DFT results

1. Al1 In1 S4 Zn1 (space group I-4): r2SCAN computed volume deformation potential of the minimum direct band gap -2.74 eV, B 44.9 GPa
2. Al11 Pd1 Sr1 (space group C2/m): r2SCAN spectral width of the hyperbolic regime 0.00 eV, average imaginary part of the interband relative permittivity (800–2500 nm) 80
3. Cu2Au6Al (space group C2/m): r2SCAN real permittivity ε′ at 633 nm -13, imaginary part of the dielectric constant at a wavelength of 633 nm 6.8
4. EuPdGa3 (space group Cmcm): r2SCAN ΔEf -0.72 eV atom⁻¹
5. Cs3LaF7 (space group Cm): r2SCAN magnetization M 0.09 μ_B/atom
6. Na5 Pu1 S5 (space group C2/m): r2SCAN shifted to the HSE06 gap long-wavelength refractive index 2.33, high-frequency dielectric constant ε∞ 5.44, optical constant n at 589 nm 2.21, long-wavelength Δn 0.114, birefringence (λ = 589 nm) 0.398, photon energy hν at the 1 per micron onset of direct absorption 1.47 eV
7. C2 In1 Nb4 S1 (space group P-6m2): r2SCAN principal component of the electric field gradient at the sulfur site 3.56 ×10²¹ V/m², ηQ(S) 0.00, magnitude of CQ(S) 5.97 MHz, S NQR frequency ν_NQR (highest line) 2.98 MHz
8. As2 Ca2 Ni1 (space group C2/m): r2SCAN average imaginary part of the interband relative permittivity (800–2500 nm) 8.9
9. MgCoZn2 (space group I4/mmm): r2SCAN principal component of the electric field gradient at the magnesium site 1.46 ×10²¹ V/m², ηQ(Mg) 0.00, magnitude of CQ(Mg) 7.02 MHz, Mg NQR frequency ν_NQR (highest line) 2.10 MHz, principal component of the electric field gradient at the cobalt site -4.58 ×10²¹ V/m², ηQ(Co) 0.01
10. α-TeO2 (space group P41212): HSE06 computed energy gap 4.15 eV; vs experimental value: band gap = 3.58 eV (powder, 295 K, diffuse reflectance)
11. C1 Hf2 In1 Sc1 (space group P4/mmm): r2SCAN free-carrier plasma frequency 3.76 eV, vF,rms 4.81 ×10⁵ m/s, product of resistivity and mean free path 16.7 ×10⁻¹⁶ Ω m², minimum plasma frequency 3.69 eV, maximum plasma energy ħω_p 3.91 eV, resistivity–mean free path product along the best axis 15.4 ×10⁻¹⁶ Ω m²
12. O1 Sc2 Sn2 Ti2 (space group I4/mmm): r2SCAN Sc-3d N(EF) per eV per Sc atom 0.86, Ti-3d N(EF) per eV per Ti atom 0.72, Sn-5s N(EF) per eV per Sn atom 0.007, Sn-5p N(EF) per eV per Sn atom 0.23, O-2p N(EF) per eV per O atom 0.063
13. Nb1 V2 (space group Fd-3m): r2SCAN R(450 nm) 63 %, R(550 nm) 65 %, R(633 nm) 65 %, R(650 nm) 65 %
14. Cu1 O5 Se2 (space group Pbcn): HSE06 max abs(m) in Cu atomic spheres 0.79 μB; vs experimental value: Cu1 O5 Se2 (C2/c): ordered moment = 0.52 μB (for Cu, at 6 K, by neutron diffraction, on a single crystal)
15. B2 V2 Zr1 (space group I4/mmm): r2SCAN ħω_p (intraband, unscreened) 4.91 eV, lowest principal unscreened plasma frequency 4.68 eV, energy of the lowest plasmon mode 20.25 eV, solar-weighted absorptance of an optically thick sample 42 %, daylight transmission at 10 nm thickness 19 %, spectral width of the hyperbolic regime 0.00 eV
16. Cu2CoSnS4 (space group I-42m): r2SCAN average net Bader charge per Cu atom 0.55 e, average net Bader charge per Co atom 0.89 e, average net Bader charge per Sn atom 1.50 e, average net Bader charge per S atom -0.87 e